Computed values

- tetragonal KNi2S2 (I4/mmm): DFT (PBE) lattice parameter a 3.826 angstrom, lattice parameter c 12.58 angstrom, ρ_calc 3.980 g cm⁻³, avg. NN distance rNN 2.474 angstrom, shortest interatomic contact 2.261 angstrom; vs experimental value: a = 3.791, c = 12.829 Å (diffraction)
- tetragonal WMoO6 (P4/n), vanadium incorporated on the Mo sublattice, 1 out of 4: DFT (PBEsol) lattice parameter a 5.260 angstrom, lattice parameter c 7.921 angstrom, average nearest-neighbor distance at the 5-coordinate dopant site 1.825 angstrom, ΔV_atom/V_atom 1.643 %
- trigonal Mg2ZnO3 (P-3m1), F_O center (next to 3 Mg and 3 Zn), +3% (0001) biaxial strain ({111} of the parent cubic lattice), 1 out of 12 replaced: DFT (PBEsol) lattice parameter a 3.086 angstrom, lattice parameter c 7.345 angstrom, average nearest-neighbor distance at the 6-coordinate dopant site 2.264 angstrom, ΔV_atom/V_atom 2.104 %
- tetragonal Cu2HgSiSe4 (I-4), Bi_Si center, 1 out of 4: DFT (PBE) lattice parameter a 5.782 angstrom, lattice parameter c 11.63 angstrom, average nearest-neighbor distance at the 4-coordinate dopant site 2.770 angstrom, ΔV_atom/V_atom 3.577 %
- rhombohedral WSiC2 (R3m): DFT (PBE) lattice parameter a 3.111 angstrom, lattice parameter c 16.86 angstrom, ρ_calc 8.318 g cm⁻³, avg. NN distance rNN 1.940 angstrom, shortest interatomic contact 1.880 angstrom
- trigonal Nb2CN (P3m1): r2SCAN meta-GGA lattice parameter a 3.294 angstrom, lattice parameter c 5.806 angstrom
- cubic Cs2InTlH6 (Fm-3m), Pb_Tl center, 1 out of 4: DFT (PBEsol) (remark: doubtful: the k-mesh, or the interpolation on it, may be too coarse) lattice parameter a 8.969 angstrom, average nearest-neighbor distance at the 6-coordinate dopant site 2.354 angstrom, ΔV_atom/V_atom 4.022 %
- monoclinic Ba3SrCo4O12 (Pm), Fe_Co center (site 1 of 4), 25% Fe doping: DFT (PBEsol) lattice parameter a 4.749 angstrom, b 5.554 angstrom, lattice parameter c 9.567 angstrom, average nearest-neighbor distance at the 6-coordinate dopant site 1.854 angstrom, ΔV_atom/V_atom 0.480 %
- W2C (Pbcn): DFT (PBEsol) lattice parameter a 4.713 angstrom, b 6.043 angstrom, lattice parameter c 5.182 angstrom, ρ_calc 17.09 g cm⁻³, avg. NN distance rNN 2.097 angstrom, shortest interatomic contact 2.097 angstrom; vs experimental value: a = 4.719, b = 6.017, c = 5.181 Å (single crystal, single-crystal X-ray diffraction, on the paper's own axes); W2C (hexagonal): density = 17.34 g/cm³ (theoretical density)
- trigonal HfTeSe (P3m1): PBE+D3(BJ) lattice parameter a 3.791 angstrom, lattice parameter c 6.379 angstrom
- orthorhombic Sc5In2N7 (Immm), Sn_In center, 1 out of 4: DFT (PBEsol) lattice parameter a 3.202 angstrom, b 4.532 angstrom, lattice parameter c 22.30 angstrom, average nearest-neighbor distance at the 6-coordinate dopant site 2.231 angstrom, ΔV_atom/V_atom -0.398 %
- nisbite (nickel diantimonide): r2SCAN meta-GGA lattice parameter a 5.212 angstrom, b 6.309 angstrom, lattice parameter c 3.855 angstrom; vs experimental value: a = 5.17, b = 6.31, c = 3.83 Å (on the paper's own axes)